First-principles data

optB88-vdW predicts that Sn-site vanadium in 2H-tin disulfide (substitution level 1/9) has a calculated gap between filled and empty levels of 0.000 eV.
HSE06 hybrid DFT gives the neutral point defect Mo<sub>Te</sub> (site 3 of 3) in ordered MoS<sub>0.5</sub>Te<sub>1.5</sub> (space group P-6m2) (36 atoms/cell) (remark: doubtful: the moment doesn't fit the electron count, so bands are partly filled on this k-mesh) a calculated gap between filled and empty levels of 0.000 eV, a net spin moment of the cell of 1 μB and a largest spin moment on one atom of 0.275 μB.
DFT (PBEsol) predicts that Te substituting for Ru in RuAl2 (space group Fddd) (1 in 8) has a calculated gap between filled and empty levels of 0.000 eV.
HSE06+D3(BJ) predicts that the point defect Ag<sub>Pb</sub> in tetragonal lead(II) oxide (with 12.5% silver) has a calculated gap between filled and empty levels of 1.487 eV, a net spin moment of the cell of 1 μB and a largest spin moment on one atom of 0.429 μB.
r2SCAN0 predicts that the point defect Ti<sub>Gd</sub> in fergusonite gadolinium niobate (substitution level 1/4) has a calculated gap between filled and empty levels of 3.814 eV, a net spin moment of the cell of 22 μB and a largest spin moment on one atom of 6.957 μB.
HSE06 hybrid DFT predicts that the point defect Sr<sub>La</sub> in double perovskite NaLa<sub>2</sub>RuO<sub>6</sub> (substitution level 1/8) (remark: not the ground state) has a calculated gap between filled and empty levels of 1.053 eV, a net spin moment of the cell of 11 μB and a largest spin moment on one atom of 1.828 μB.
r2SCAN meta-GGA predicts that the neutral point defect Vac<sub>Te</sub> (site 4 of 4) in ordered CdS<sub>0.2</sub>Te<sub>0.8</sub> (space group Cm) (30 atoms/cell) has a calculated gap between filled and empty levels of 0.740 eV.
HSE06 hybrid DFT gives I substituting for Te in tetragonal InTe (space group I4/mcm) (1 in 16) (remark: doubtful) a calculated gap between filled and empty levels of 0.000 eV and a calculated widest gap near the Fermi level of 0.201 eV. Experimentally, undoped InTe (tetragonal TlSe-type, I4/mcm) has a band gap of 0.4 eV (77 K, scanning tunnelling spectroscopy).
HSE06 hybrid DFT gives the point defect Se<sub>O</sub> in pyrite-type lead dioxide (substitution level 1/16) a calculated gap between filled and empty levels of 0.000 eV.
DFT (PBEsol) gives the point defect Lu<sub>Ag</sub> in chalcopyrite silver indium sulfide (space group I-42d) (with 25% lutetium) a calculated gap between filled and empty levels of 0.000 eV.
DD-r2SCANH predicts that the point defect Y<sub>Ca</sub> in CaO<sub>2</sub> (calcium peroxide) (space group C2/c) (with 12.5% yttrium) (remark: doubtful: the k-mesh, or the interpolation on it, may be too coarse) has a calculated gap between filled and empty levels of 1.150 eV.
r2SCAN meta-GGA gives the point defect Rh<sub>V</sub> in LuVO<sub>4</sub> (lutetium orthovanadate) (space group C2/c) (substitution level 1/4) a calculated gap between filled and empty levels of 0.450 eV.
r2SCAN meta-GGA predicts that a sheet of TiSSe has a calculated gap between filled and empty levels of 0.000 eV.
HSE06 hybrid DFT gives Sb substituting for Sn in Ag2ZnSnTe4 (space group I-42m) (1 in 4) a calculated gap between filled and empty levels of 0.000 eV.
DFT (PBEsol) gives the point defect Be<sub>Ir</sub> in IrN<sub>2</sub> (iridium pernitride) (space group P2<sub>1</sub>/c) (substitution level 1/12) a calculated gap between filled and empty levels of 0.000 eV.
HSE06+D3(BJ) predicts that a neutral Br vacancy (2-fold site) in TeBr4 (space group C2/c) (30-atom cell) has a calculated gap between filled and empty levels of 1.340 eV, a net spin moment of the cell of 1 μB and a largest spin moment on one atom of 0.328 μB.